{"compound": "InNbO4", "space_group": "Cmmm, orthorhombic", "method": "HSE06", "calculated Eg [eV]": 3.67}
{"compound": "ε-TiO", "system": "under biaxial strain of +4.5% in the (0001) plane", "method": "rSCAN", "near-Fermi-level density of states (DOS, window half-width ≈ 0.2 eV) [states/eV per atom]": 0.138, "strain energy per atom [meV per atom]": 55.30, "⟨σ∥⟩ (tension positive) [GPa]": 18.77}
{"compound": "Ga4SnSb2Se", "space_group": "I-42m, tetragonal", "method": "PET-OMAD-S (machine-learned potential)", "formation energy per atom [eV per atom]": -0.16}
{"compound": "trigonal Se", "system": "ε_[1-100] = -0.75%, uniaxial", "method": "r²SCAN+rVV10", "remark": "doubtful: it relaxed to a cell whose proportions differ from the given one's by over 8%", "calculated Eg [eV]": 1.05, "expt.": "unstrained Se (P3121): band gap 1.8 eV (298 K)"}
{"compound": "La2SrIn", "space_group": "P4/mmm, tetragonal", "method": "mBEEF", "remark": "doubtful: it relaxed to a cell whose proportions differ from the given one's by over 8%", "near-Fermi-level density of states (DOS, window half-width ≈ 0.2 eV) [states/eV per atom]": 1.532, "average Fermi velocity [10⁵ m/s]": 1.459}
{"compound": "SrO2", "space_group": "Immm, orthorhombic", "system": "at 2.5 gigapascals", "method": "vdW-DF3-opt2", "volume [Å³/atom]": 14.7, "expt.": "SrO2 (I4/mmm) at ambient pressure: volume 13.76 Å³/atom (diffraction)"}
{"compound": "Fr2CuAgTiS4", "space_group": "C222, orthorhombic", "system": "ε_[010] = +2%, uniaxial", "method": "rVV10", "volume [Å³/atom]": 27.8}
{"compound": "kesterite Cu2CdGeSe4", "space_group": "I-4, tetragonal", "method": "SCAN", "remark": "doubtful: the gap is so narrow that the bands may be crossed or inverted", "calculated Eg^dir [eV]": 0.046, "expt.": "Cu2CdGeSe4 (tetragonal stannite, I-42m): band gap 1.2 eV (single crystal, 300 K, optical absorption)"}
{"compound": "CdGaPSe", "space_group": "R3m", "method": "rMS-RPBEl", "calculated Eg [eV]": 0.80}
{"compound": "In2Ge2S7", "space_group": "Fd-3m, cubic", "method": "MACE-MPA-0 (machine-learned potential)", "volume [Å³/atom]": 20.7}
{"compound": "MgZn4Se4Te", "space_group": "Imm2, orthorhombic", "method": "HSE06", "calculated Eg [eV]": 2.19}
{"compound": "Hf5Au", "space_group": "P4/mmm, tetragonal", "method": "r2SCAN", "mass per unit volume [g/cm³]": 14.11, "avg. NN distance rNN [Å]": 3.047, "lattice parameter a [Å]": 3.179, "unit-cell edge length c [Å]": 12.68, "⟨dNN⟩ (Au site, 12-fold coordination) [Å]": 3.034}
{"compound": "In2Ga2SbAs3", "space_group": "P3m1, trigonal", "method": "LDA", "volume [Å³/atom]": 26.3}
{"compound": "Ir3Sn2Pb", "space_group": "R32, rhombohedral", "method": "LDA", "formation energy per atom [eV per atom]": -0.09}
{"compound": "Nb2MoW", "space_group": "Imm2, orthorhombic", "method": "r²SCAN+rVV10", "near-Fermi-level density of states (DOS, window half-width ≈ 0.4 eV) [states/eV per atom]": 0.687, "mixing enthalpy with respect to Fd-3m NbW and Fd-3m NbMo [meV per atom]": 0.648}
{"compound": "CdZn2SSe2", "space_group": "Cm, monoclinic", "method": "DD-r²SCANH", "calculated Eg^dir [eV]": 2.533}